Simulation summary

| crystal | symmetry | method | volume [Å³ per atom] | observed |
|---|---|---|---|---|
| Cu2O | P21/m, #11 | DFT (r2SCAN) | 12 | Cu2O (Pn-3m): volume = 12.96 Å³/atom (diffraction) |
| C13H10ClNO | P-1 | r²SCAN+rVV10 | 10 | - |
| Ba2Pt2Zn | Immm, #71 | DFT (r2SCAN) | 26 | - |
| C11H17ClO3Pd | P-1, #2 | r²SCAN+rVV10 | 9 | - |
| CaErAgTe3 | P21/m | r²SCAN+rVV10 | 29 | - |
| AlCaCuZn | R3m, #160 | DFT (r2SCAN) | 20 | - |
| BrCs4FS | P21/m, #11 | r²SCAN+rVV10 | 41 | - |
| GaSiZr2 | Amm2, #38 | DFT (r2SCAN) | 18 | - |
| CdCoDy4 | F-43m, #216 | DFT (r2SCAN) | 25 | - |
| BaScZn10 | Pmmm, #47 | DFT (r2SCAN) | 18 | - |
| K3LiO4Si | P21/c, #14 | DFT (r2SCAN) | 15 | volume = 15.41 Å³/atom (diffraction) |
| Bi2CeCu2O4S2 | I4/mmm, #139 | DFT (r2SCAN) | 16 | - |